Simulation summary

Formula  Symmetry  Case  Functional  Remark  Result  expt.
CrCoNi3  Cm  -  MEAM (force field)  -  transverse elastic wave velocity in the polycrystal 2.961 km s⁻¹; elastic Debye temperature θ_D 442.8 K  -
RaSnF6  R-3, no. 148  -  HSEsol  -  calculated bandgap energy 7.6 eV  -
Cu2MnSiS3Te  Cm, no. 8  -  DFT (r2SCAN)  not the ground state  largest on-site spin moment 4.337 Bohr magnetons  -
ScCu4In  F-43m, no. 216  -  hybrid DFT (HSE06)  -  lowest optical-branch frequency at the BZ center (negative for an imaginary mode) 101.2 cm⁻¹  -
Sr2CdSe3  Immm  -  DFT-PBEsol  -  V/N 27 Å3/atom  -
LiNbO2  P63/mmc  -  hybrid DFT (HSE06)  -  calculated bandgap energy 2.5 eV  -
MgY3C  Pm-3m  -  DFT (r2SCAN)  -  polarization-averaged intraband plasma energy 2.165 eV; directionally averaged resistivity–mean free path product 17.20 10⁻¹⁶ Ω m²  -
Ba3In2O6  I4/mmm, no. 139  applied [110]–[001] shear of +3%  DFT-PBEsol  without LO-TO splitting  highest-frequency Γ mode without LO–TO splitting 561 cm⁻¹  -
ordered Al0.5In0.5N  Pmn21, no. 31  -  DFT-PBEsol  -  transverse elastic wave velocity in the polycrystal 3.815 km s⁻¹; elastic Debye temperature θ_D 542.4 K  -
BiAlO3  P4mm, no. 99  -  mBEEF  -  V/N 12 Å3/atom  -
PbZn3S4  P-43m, no. 215  -  DFT-PBEsol  without LO-TO splitting  highest-frequency Γ mode without LO–TO splitting 298 cm⁻¹  -
rock-salt calcia  Fm-3m, no. 225  -  r2SCAN+D3(BJ)  -  total (electronic + ionic) dielectric constant 14  static permittivity = 11.8 (283 K, dielectric measurement at 2 MHz)
Pt4Ag3  I4/mmm  -  PET-OMat-S (machine-learned potential)  -  isotropic shear modulus μ (Hill approximation) 50.34 GPa; Young's modulus (Voigt–Reuss–Hill average) 136.5 GPa; single-crystal elastic constant C11 269.8 GPa; single-crystal elastic constant C12 88.54 GPa; single-crystal elastic constant C13 129.2 GPa; single-crystal elastic constant C33 195.2 GPa  -
Ca2MoInN  P4/mmm, no. 123  -  DFT (LDA)  -  calculated bandgap energy 0.0 eV  -
WTiSiGe3  Cm, no. 8  -  DFT-PBEsol  without LO-TO splitting  highest-frequency Γ mode without LO–TO splitting 316 cm⁻¹  -
Be2Mg2OTe3  P-4m2, no. 115  -  MACE-MPA-0+D3(BJ) (machine-learned potential)  -  lowest optical-branch frequency at the BZ center (negative for an imaginary mode) -328.9 cm⁻¹  -
Cu5Sn  R32, no. 155  -  DFT (LDA)  without LO-TO splitting  highest-frequency Γ mode without LO–TO splitting 273 cm⁻¹  -
PbGe5  P3m1, no. 156  -  PET-OMat-S (machine-learned potential)  metallic, and in good metals electrons carry most of the heat; the lattice part leaves out scattering by electrons, so may be too high  lowest optical-branch frequency at the BZ center (negative for an imaginary mode) 35.57 cm⁻¹; average κ_L at 300 K 7.049 W/mK; in-plane (⊥ c) lattice thermal conductivity at 300 K 8.448 W/mK; c-axis phonon thermal conductivity κ_ph at T = 300 K 4.250 W/mK; mean phonon thermal conductivity κ_ph at 300 K, excluding phonon-isotope scattering 7.424 W/mK  -
Ta3Cr  P4/mmm  +2% biaxial strain in the (100) plane  hybrid DFT (HSE06)  -  V/N 17 Å3/atom  -
CdMg4S4Se  I-4m2, no. 119  -  SevenNet-0 (machine-learned potential)  -  lowest optical-branch frequency at the BZ center (negative for an imaginary mode) 54.17 cm⁻¹  -
LaCeTiAlO6  R3  -  DFT-PBEsol  -  spin polarisation in the vicinity of the Fermi level 85.15 %; maximum zone-centre vibrational frequency of the computational cell 729.3 cm⁻¹; largest on-site spin moment 1.000 Bohr magnetons  -
Zr6WPt  I4/mmm, no. 139  under 4.5 GPa pressure  DFT (LDA)  -  D(E) averaged from about 0.2 eV below to about 0.2 eV above E_F 1.096 states/eV per atom  -
iodyl fluoride (IO2F)  Cc, no. 9  (010) plane strained biaxially by +2%  DD-r2SCANH  -  calculated bandgap energy 4.5 eV  -
chalcopyrite silver aluminum disulfide  -  -  DD-r2SCANH  -  calculated bandgap energy 3.7 eV  band gap = 3.13 eV (single crystal, room-temperature gap)